Calculated properties

## B20 AlPt, -1.6% equibiaxial strain in (111)
HSE results
remark: without LO-TO splitting
highest zone-center phonon frequency: 363 cm⁻¹

## D019 GaFe3, -0.8% equibiaxial strain in (10-10)
GGA-PBEsol results
remark: without LO-TO splitting
highest zone-center phonon frequency: 316 cm⁻¹

## monoclinic Cu2AgFrSe2 (C2/m)
r²SCAN results
remark: without LO-TO splitting
highest zone-center phonon frequency: 326 cm⁻¹

## orthorhombic Ta3B4 (Immm)
PET-OMat-S (machine-learned potential) results
remark: without LO-TO splitting
highest zone-center phonon frequency: 775 cm⁻¹

## L10 VIr (P4/mmm), +1% biaxial strain in the (100) plane, other dimensions held
HSE results
remark: without LO-TO splitting
highest zone-center phonon frequency: 242 cm⁻¹

## CoPdO2 delafossite, +0.75% strain applied along the [1-100] axis
GGA-PBEsol results
remark: without LO-TO splitting
highest zone-center phonon frequency: 686 cm⁻¹
measured: unstrained CoPdO2 (delafossite, R-3m): highest zone-centre phonon 730 cm⁻¹ (single crystal)

## Na2CdHfSe2Te2 (Fmm2)
r²SCAN results
remark: without LO-TO splitting
highest zone-center phonon frequency: 227 cm⁻¹

## Sc2GeTe (P63/mmc), +3.6% uniaxial strain along [11-20]
r²SCAN results
remark: without LO-TO splitting
highest zone-center phonon frequency: 266 cm⁻¹